Computed values

With DFT (r2SCAN), we obtain for tetragonal SnHf2SiO8 (space group I-4m2) (+1.2% uniaxial strain along [110]) a theoretical band gap of 4.18 eV.
With PW91, we obtain for hexagonal GaTi2 (space group P6_3/mmc) (+1% uniaxial strain along [11-20]) a theoretical band gap of 0.00 eV.
Calculations on orthorhombic SnZrPb2O6 (space group Amm2) (at 3 GPa) with PBE0@PBE yield a theoretical band gap of 4.48 eV.
With DFT (PBE), we obtain for trigonal HfCe2O6 (space group P-3m1) a theoretical band gap of 1.85 eV.
With HSE06@PBE, we obtain for CuPt-ordered Ga2PAs (space group R3m) a theoretical band gap of 1.48 eV. In experiments on GaP0.5As0.5 (alloy, F-43m), the band gap is 2.05 eV.
With rev-vdW-DF2, we obtain for Mo2SeTe3 (space group P3m1) (at 2 GPa) a theoretical band gap of 0.41 eV.
Calculations on InGaAlSb3 (space group P3m1) with hybrid DFT (HSE06) yield a theoretical band gap of 0.16 eV.
With HSE06@PBE, we obtain for K2CdF2Br2 (space group P4/mmm) a theoretical band gap of 4.23 eV.
With HSE06@PBE, we obtain for quartz-type GaPO4 a theoretical band gap of 6.28 eV. In experiments on GaPO4 (P3121), the band gap is 7.1 eV.
With HSE06@PBE, we obtain for beta-tridymite SiO2 (+0.75% shear strain between [0001] and [1-100]) a theoretical band gap of 7.13 eV. In the lab, unstrained SiO2 (amorphous) shows a band gap of 9.1 eV.
Calculations on orthorhombic VTa2C3 (space group Immm) (+0.75% biaxial strain in the (100) plane) with RPBE yield a theoretical band gap of 0.00 eV.
Calculations on trigonal Sn2Ge5Si (space group P3m1) with LAK yield a theoretical band gap of 0.00 eV.
With vdW-DF-cx, we obtain for tetragonal CrWO6 (space group P4/mmm) (at 3 GPa) (remark: doubtful) a theoretical band gap of 0.00 eV.
Calculations on an atomically thin sheet of HfSeTe (+2.4% biaxial strain in its plane) with DFT (LDA) (remark: doubtful: the gap is so narrow that the bands may be crossed or inverted) yield a theoretical band gap of 0.13 eV.
With WC, we obtain for orthorhombic VMoTiN3 (space group Imm2) a theoretical band gap of 0.00 eV.
Calculations on orthorhombic PtIrGeSi (space group Pmn2_1) with AM05 yield a theoretical band gap of 0.00 eV.